Calculated properties

A nanosheet of ordered InSe0.5S0.5 (R3m) (1 monolayer) was studied in PBE+D3 (remark: doubtful), where its electron affinity equals 4.55 eV.
Within DFT (r2SCAN), a neutral N vacancy in a sheet of AlN (32-atom cell) is found to have an electron affinity of 2.44 eV.
Within DFT-LDA, the (100) surface of β-Ga2O3 (C2/m) (11.9 Å film) is found to have an electron affinity of 5.21 eV. Experimentally, it has an electron affinity of 4 eV (single crystal, (100) face, photoemission spectroscopy).
The (10-10) face of hexagonal zinc sulfide (9.8-Å-thick slab) was studied in PBE+D3, where its electron affinity equals 3.56 eV. In the lab, ZnS (phase not stated) shows an electron affinity of 3.9 eV (300 K).
A nanosheet of HfSe2 (hafnium diselenide) was studied in HSEsol, where its electron affinity equals 4.90 eV.
Within DFT (PBEsol), the (100) face of rutile titanium dioxide (4.6-Å-thick slab) is found to have an electron affinity of 4.72 eV. Experimentally, TiO2 (rutile, P42/mnm) has an electron affinity of 3.9 eV (approximate).
A nanosheet of ordered GaSe0.75S0.25 was studied in PBE+D3 (remark: doubtful), where its electron affinity equals 3.86 eV.
Within DFT (PBEsol), the (10-10) face of Ga3AlIn2N6 (P31m) (9.9-Å-thick slab) is found to have an electron affinity of 4.24 eV.
Within DFT (PBE), the (110) face of Cd2V2O7 (cadmium pyrovanadate) (C2/m) (5.5-Å-thick slab) is found to have an electron affinity of 4.72 eV.
Within rev-vdW-DF2, a nanosheet of ordered Hf0.25Zr0.75Se2 (P-3m1) (1 monolayer) is found to have an electron affinity of 5.35 eV.
Within DFT (PBE), the (100) face of CsAuO (Cmcm) (5.8-Å-thick slab) is found to have an electron affinity of 1.29 eV.
The (010) face of beta-gallium(III) selenide (11.7-Å-thick slab) was studied in DFT (PBEsol), where its electron affinity equals 4.13 eV.